compound, symmetry, case, method, remark, result, experiment
MgZnSe2, P63mc, -, PET-OMat-S (machine-learned potential), -, shear modulus (VRH average) 20.28 GPa; polycrystalline Young's modulus (Hill) 53.47 GPa; c11 77.66 GPa; c12 37.64 GPa; c13 30.40 GPa; c33 88.99 GPa, -
Bi2Te3, R-3m, "sheet, 3 layers", PET-MAD-S 1.6+D3(BJ) (machine-learned potential), -, cleaving energy 0.33 J/m2, -
TiO, P-62m, "(10-10) surface plane, 7.3 Å film", PBE, -, surface energy 1.88 J/m2, -
L12 Pd3Fe, Pm-3m, "(111) surface, 8.8 Å film", PBEsol, -, density of states N(E) averaged over approximately EF ± 0.2 eV 0.874 states/eV per atom; spin polarization near the Fermi level -47.88 %; highest spin moment of any atom 3.262 μ_B, -
ordered Zr0.25Hf0.75O2, C222, -, MACE-MPA-0 (machine-learned potential), -, shear modulus (VRH average) 42.57 GPa; polycrystalline Young's modulus (Hill) 117.4 GPa; highest zone-center phonon frequency of the computed cell 702.2 1/cm; VRH Poisson's ratio 0.379; longitudinal wave velocity of the polycrystalline aggregate 5.501 km/s; shear sound speed (polycrystalline) 2.426 km/s, -
rutile SnO2, -, "(100) surface plane, 11.9 Å film", PBEsol, -, avg. NN distance rNN 2.043 Å; film thickness measured between the outermost atomic centers 11.69 Å; shortest interatomic distance 2.010 Å, -
Mo, Im-3m, "(111) surface plane, 12.8 Å film", PBE, -, work function φ 3.98 eV, "work function = 4.55 eV (bcc, single crystal, (111) face)"
FeB-type TiSi, Pnma, -, AM05, doubtful: it includes the strain energy of another functional's geometry, E_f -0.87 eV per atom, formation enthalpy = -0.853 eV/atom (298 K)
WSiC2, P3m1, -, optB86b-vdW, -, density of states N(E) averaged over approximately EF ± 0.2 eV 0.269 states/eV per atom; ⟨vF⟩ 4.553 10⁵ m/s, -
ZnWO4, P2/c, "(001) surface, 10.0 Å film", PW91, -, CBM depth below vacuum 4.38 eV, -
InGaS3, C2/m, -, r²SCAN, -, mean atomic volume 21.8 Å³ per atom, -
ordered InTe0.5Se0.5, P3m1, -, LDA, doubtful: the gap is so narrow that the bands may be crossed or inverted, calculated min. direct gap 0.049 eV, -
Pb4S3O, -, 2D sheet, SCAN, -, ionization potential 4.06 eV, -
HfTi2V2N5, Immm, -, PET-MAD-S 1.6 (machine-learned potential), without LO-TO splitting, maximum zone-center phonon frequency (no LO-TO splitting) 611 1/cm, -
Cd3SSe2, I-4m2, "(100) surface, 6.5 Å film", HSE06@PBE, -, calculated VBM–CBM gap 2.31 eV, -
chalcopyrite AgGaS2, I-42d, "(110) surface plane, 12.0 Å film", rSCAN, -, ionization potential 6.30 eV, -
W6Ta, P-1, -, PBE, -, density of states N(E) averaged over approximately EF ± 0.4 eV 0.395 states/eV per atom, -
ordered SnS0.5Se1.5, P2_1/m, "2D sheet, 1 layer", r2SCAN+D3(BJ), -, avg. NN distance rNN 2.648 Å; thickness t measured between outermost atomic centres 3.186 Å; unit cell dimension a 3.783 Å; b-axis lattice constant 6.540 Å, -
2H-WS2, -, "2D sheet, 5 layers", LDA, -, ionization potential 5.39 eV, "WS2 (R3m): ionisation energy = 5.74 eV (film, 1 layer)"
Y2Al3GaN6, P1, -, PBEsol, -, mean atomic volume 12.5 Å³ per atom, -
trigonal Te, P3221, "neutral O interstitial, 27-atom cell, from the pure elements", LDA, doubtful: it includes the strain energy of another functional's geometry, defect formation energy -1.10 eV, -
Sc3CuAu2Si3, Amm2, -, PBE, -, mean atomic volume 17.0 Å³ per atom, -
Pb3SnS4, P4/mmm, "substitutional Bi on the S site (BiS) (next to 2 Pb and 4 Sn), 6.25% Bi", PBEsol, -, calculated energy gap between occupied and unoccupied states 0.000 eV, -
CsI, Fm-3m, "(001) surface plane, 7.8 Å film", LDA, -, ionization potential 5.60 eV, CsI (Pm-3m): ionisation energy = 6.4 eV (photoemission threshold)